First-principles data

crystal; space group; case; functional; remark; result; expt.
Hf2Ti2PdCu; Cmm2; 2 + 2 superlattice; PBEsol; -; calculated energy gap 0.00 eV; -
CuNiAlB₂; Cmmm; 1 + 1 superlattice; r2SCAN; -; mean interatomic distance between copper and its 6 nearest neighbouring atoms 2.357 Å; -
Heusler Co₂MnGa; -; -; r2SCAN; -; "density of states within about 0.4 eV of the Fermi energy 0.740 states/eV per atom; electron spin polarization in an energy window around EF 17.43 %; maximum atom-resolved spin moment 2.971 μB"; ordered moment 3 μB (L21, for Mn)
Hf₂Fe₂Ir₂AlGa; P4̄m2; 1 + 1 superlattice; LAK; doubtful: it includes the strain energy of another functional's geometry; E_form -0.59 eV/atom; -
VSnO4; P-421m; 2 + 2 superlattice; HSE06; -; conduction-band effective mass 3.67 m_0; -
TiNbPd4Al2; P-6m2; 1 + 1 superlattice; PET-OMAD-S (machine-learned potential); -; E_form -0.61 eV/atom; -
CdHgTe₂; P3m1; 3 + 3 superlattice; PET-OMat-S+D3(BJ) (machine-learned potential); -; mean atomic volume 35.0 Å3/atom; -
ScSe; P6₃/mmc; -; PBEsol; -; E_form -1.72 eV/atom; -
delafossite CuInO₂; -; -; PBEsol+U; -; conduction-band effective mass 0.33 m_0; -
KNaTe; P4/nmm; -; HSE06; -; calculated energy gap 2.78 eV; -
B2 MgLi; Pm-3m; -; WC; -; E_form -0.06 eV/atom; -
LaYTa₂O₈; P2/c; 2 + 2 superlattice; r2SCAN-L; -; conduction-band effective mass 2.02 m_0; -
Co₂PtPdSi₂; P4̄m2; -; LDA; -; density of states within about 0.4 eV of the Fermi energy 0.649 states/eV per atom; -
ScInTeSe; Pm; 1 + 1 superlattice; PBEsol; -; "mass per unit volume 5.696 g/cm^3; mean NN distance 2.858 Å; unit cell dimension a 6.837 Å; cell parameter along the b axis 3.961 Å; lattice constant c 8.197 Å; ∠(a, c) of the conventional cell 105.8 °"; -
Rb₂Zn₂AsP; P3̄m1; 2 + 2 superlattice; PBEsol; -; E_form -0.41 eV/atom; -
Ti₂Co₂SiGe; Pmc2₁; 4 + 4 superlattice; PET-OMat-S (machine-learned potential); -; "G_Hill 82.54 GPa; Hill Young's modulus EH 212.4 GPa; νH 0.286; longitudinal wave velocity of the polycrystalline aggregate 6.530 km s⁻¹; speed of sound (shear waves, polycrystal) 3.572 km s⁻¹; Debye characteristic temperature from elastic data 498.7 K"; -
ReGaSi; P4/nmm; -; BLYP; -; E_form -0.04 eV/atom; -
NaLiSc2S4; P3m1; 2 + 2 superlattice; AM05; -; calculated energy gap 1.43 eV; -
alpha-GaN; -; -; r2SCAN; -; K0 194 GPa; bulk modulus 187 GPa (wurtzite, bulk material, high-pressure X-ray diffraction)
Y₂SeSF₂; P2/c; 2 + 2 superlattice; HSE06; -; mean atomic volume 20.4 Å3/atom; -
CoSeS; Pmn2₁; -; r2SCAN; -; E_form -0.40 eV/atom; -
MnRu₂Sb; P4/mmm; -; AM05; -; "density of states within about 0.4 eV of the Fermi energy 0.598 states/eV per atom; electron spin polarization in an energy window around EF 63.19 %; maximum atom-resolved spin moment 3.521 μB"; MnRu2Sb (Fm-3m): ordered moment 4.4 μB (for Mn, neutron diffraction)
SnZnS₂; -; sheet; rVV10; doubtful; E_vac − E_VBM 4.15 eV; -
Pt₂AuZn; P4/mmm; -; HSE06; -; "C33 240.3 GPa; C44 77.11 GPa; highest phonon frequency at q = 0 for the cell used in the calculation 179.5 cm-1; νH 0.366; longitudinal wave velocity of the polycrystalline aggregate 3.910 km s⁻¹; speed of sound (shear waves, polycrystal) 1.795 km s⁻¹"; -